First-principles data

Pd substituting for Ir in CrIr (P-6m2) (1 in 18) was studied in DFT-PBEsol, where its substitutional energy equals 0.89 eV. RhSn2 (I4/mcm, No. 140) was studied in DFT-HSE06, where its cell volume per atom equals 19.4 Å³/atom. Experimentally, it has a volume of 19.37 Å³/atom (diffraction). The Li_Zn defect in ordered SrMg0.5Zn0.5 (P4/mmm, No. 123) (25% Li doping) was studied in r2SCAN+D3(BJ), where its average DOS within approximately ±0.4 eV of the Fermi level equals 0.786 states/eV per atom. Mn2Fe3Ni2 (C2/m, No. 12) was studied in PBEsol+DMFT (remark: not the ground state), where its long-time d-shell moment in the paramagnet (maximum over sites) equals 0.910 μ_B, its largest unscreened (instantaneous) d-shell local moment equals 2.256 μ_B and its mass enhancement m*/m equals 1.923. Within r2SCAN+D3(BJ)-ATM, the neutral V_F defect in SrPdF6 (R-3, No. 148) (32-atom supercell) is found to have a computed maximum gap around the Fermi energy of 1.601 eV and a computed energy separation between the highest filled and lowest empty states of 1.601 eV. Within r2SCAN+rVV10, ordered LaTe0.75S0.25(11-20) (R-3m, No. 166) (slab thickness = 10.9 Å) is found to have an average DOS within approximately ±0.2 eV of the Fermi level of 0.764 states/eV per atom. Within LAK, the neutral Te_Sn defect in SnSTe (I4_1md, No. 109) (supercell size: 24 atoms, reference: pure elements) (remark: doubtful: it includes the strain energy of another functional's geometry) is found to have an E_f of 0.81 eV. Within r2SCAN+D4, magnesium silicide(001) (Pnma, No. 62) (slab thickness = 12.0 Å) is found to have a work function Φ of 3.55 eV. Within DFT-r2SCAN, the (001) surface of Ti2Nb (I4/mmm) (4.4 Å film) is found to have a surface energy γ of 1.70 J m⁻². Within DFT (LDA), ScAlGe(100) (C2/m, No. 12) (slab thickness = 12.3 Å) is found to have a work function Φ of 3.64 eV. Within DFT-HSE06, Ta substituting for Ti (site 2 of 2) in Ti2Ir3Rh3 (P-6m2) (1 in 6) is found to have a substitutional energy of 0.02 eV. The Pb_In defect in InGaAl2Sb4 (I-4, No. 82) (on 1 of 5 sublattice sites) was studied in DFT-HSE06 (remark: doubtful: it includes the strain energy of another functional's geometry), where its substitutional energy equals 1.29 eV. Within DFT-r2SCAN, CsTlCdTiO4 (I-4, No. 82) (remark: doubtful: the cell and its end members may not have kept one structure) is found to have a mixing energy relative to Cs2CdTiO4 and Tl2CdTiO4 in the I-4 structure of -3.186 meV/atom. Within DFT-PBEsol, the (010) surface of Sc5BiTe4 (Immm) (11.7 Å film) is found to have a work function Φ of 3.66 eV. TaCrN (P31m, No. 157) was studied in DFT-r2SCAN, where its average DOS within approximately ±0.4 eV of the Fermi level equals 0.656 states/eV per atom. The B_C defect (4-fold site) in Zr2Al2Si2C5 (R-3m, No. 166) (on 1 of 15 sublattice sites) was studied in r2SCAN+D3(BJ), where its substitutional energy equals 1.78 eV.